Simulation summary

Compound  Symmetry  Functional  Remark  Result  measured
arsenopyrite-type RhP2  -  r2SCAN  -  calculated least direct gap slope with log volume -0.73 eV; hydrostatic bulk modulus 180 GPa  -
W3MoSe8  P-6m2  r²SCAN+rVV10  -  calculated least direct gap slope with log volume -0.89 eV; hydrostatic bulk modulus 39.0 GPa  -
MgAsSe3  R-3  r²SCAN+rVV10  -  calculated least direct gap slope with log volume -0.27 eV; hydrostatic bulk modulus 23.6 GPa  -
InAl2As3  Cc  r²SCAN+rVV10  -  calculated least direct gap slope with log volume -7.22 eV; hydrostatic bulk modulus 71.4 GPa  -
W2MoSe2S4  P3m1  r²SCAN+rVV10  -  calculated least direct gap slope with log volume -1.87 eV; hydrostatic bulk modulus 36.0 GPa  -
BaAuO2  C2/m  r2SCAN  -  calculated least direct gap slope with log volume -0.98 eV; hydrostatic bulk modulus 81.1 GPa  -
CuAlF6  R-3  r2SCAN  -  calculated least direct gap slope with log volume -2.06 eV; log moment slope with log volume -0.01; hydrostatic bulk modulus 51.2 GPa  -
MgV4O10  P-1  r²SCAN+U  -  calculated least direct gap slope with log volume 1.77 eV; log moment slope with log volume 0.12; hydrostatic bulk modulus 55.5 GPa  -
BaAu2S2  I41/amd  r²SCAN+rVV10  -  calculated least direct gap slope with log volume 1.98 eV; hydrostatic bulk modulus 40.3 GPa  -
MoSeS  P-6m2  r²SCAN+rVV10  -  calculated least direct gap slope with log volume -1.65 eV; hydrostatic bulk modulus 39.8 GPa  -
Mg2HfSnN4  P2/m  r2SCAN  -  calculated least direct gap slope with log volume -7.56 eV; hydrostatic bulk modulus 184 GPa  -
CoTiF6  R-3  r²SCAN+U  -  calculated least direct gap slope with log volume 0.54 eV; log moment slope with log volume 0.00; hydrostatic bulk modulus 15.6 GPa  -
NdC6N9  Cmcm  r2SCAN  4f levels left out  calculated least direct gap slope with log volume -0.39 eV; hydrostatic bulk modulus 22.4 GPa  -
CaFeF5  P2_1/c  r²SCAN+U  -  calculated least direct gap slope with log volume 0.08 eV; log moment slope with log volume 0.00; hydrostatic bulk modulus 53.5 GPa  -
Ba3CuRu2O9  P2_1/m  r2SCAN  -  calculated least direct gap slope with log volume -0.17 eV; log moment slope with log volume 0.14; hydrostatic bulk modulus 108 GPa  -
GaVO4  Cmcm  r2SCAN  -  calculated least direct gap slope with log volume -0.68 eV; hydrostatic bulk modulus 107 GPa  -
HoTaO4  P2/c  r2SCAN  4f levels left out  calculated least direct gap slope with log volume -0.66 eV; hydrostatic bulk modulus 158 GPa  -
FeScIn2O6  R3  r²SCAN+U  -  calculated least direct gap slope with log volume -0.75 eV; log moment slope with log volume 0.03; hydrostatic bulk modulus 183 GPa  -
BaV2O6  C2/m  r2SCAN  -  calculated least direct gap slope with log volume -0.27 eV; hydrostatic bulk modulus 7.6 GPa  BaV2O6 (C222): bulk modulus 50 GPa (powder X-ray diffraction in a diamond anvil cell below 4 GPa)
SrBi2Se4  Cmcm  r²SCAN+rVV10  -  calculated least direct gap slope with log volume 0.47 eV; hydrostatic bulk modulus 53.9 GPa  -
AcNbO4  I41/a  r2SCAN  -  calculated least direct gap slope with log volume -1.06 eV; hydrostatic bulk modulus 109 GPa  -
CaBiO3  R3  r2SCAN  -  calculated least direct gap slope with log volume -0.42 eV; hydrostatic bulk modulus 111 GPa  -
AgAlCr4Te8  F-43m  r²SCAN+rVV10  -  calculated least direct gap slope with log volume 2.73 eV; log moment slope with log volume 0.62; hydrostatic bulk modulus 59.3 GPa  -
O3-type NaCrS2  R-3m  r2SCAN  -  calculated least direct gap slope with log volume -0.62 eV; log moment slope with log volume 0.30; hydrostatic bulk modulus 64.5 GPa  -
La2CoO5  P1  r²SCAN+U  -  calculated least direct gap slope with log volume 4.05 eV; log moment slope with log volume 0.00; hydrostatic bulk modulus 92.3 GPa  -
V2O5  P2_1/c  r²SCAN+rVV10  -  calculated least direct gap slope with log volume -0.59 eV; hydrostatic bulk modulus 17.4 GPa  V2O5 (Pmmn): bulk modulus 50 GPa
CsSr2Br5  Immm  r²SCAN+rVV10  -  calculated least direct gap slope with log volume -1.38 eV; hydrostatic bulk modulus 21.7 GPa  -
RhAsS4  C2/m  r²SCAN+rVV10  -  calculated least direct gap slope with log volume 3.62 eV; hydrostatic bulk modulus 31.4 GPa  -
LaCrN3  C2/c  r2SCAN  -  calculated least direct gap slope with log volume 0.16 eV; hydrostatic bulk modulus 106 GPa  -
SnGeS2  Pmn2_1  r²SCAN+rVV10  -  calculated least direct gap slope with log volume 2.99 eV; hydrostatic bulk modulus 29.5 GPa  -
LuWO4Cl  P-1  r2SCAN  -  calculated least direct gap slope with log volume -0.72 eV; hydrostatic bulk modulus 68.3 GPa  -
Rb2AgAsS4  P-1  r²SCAN+rVV10  -  calculated least direct gap slope with log volume -0.47 eV; hydrostatic bulk modulus 20.4 GPa  -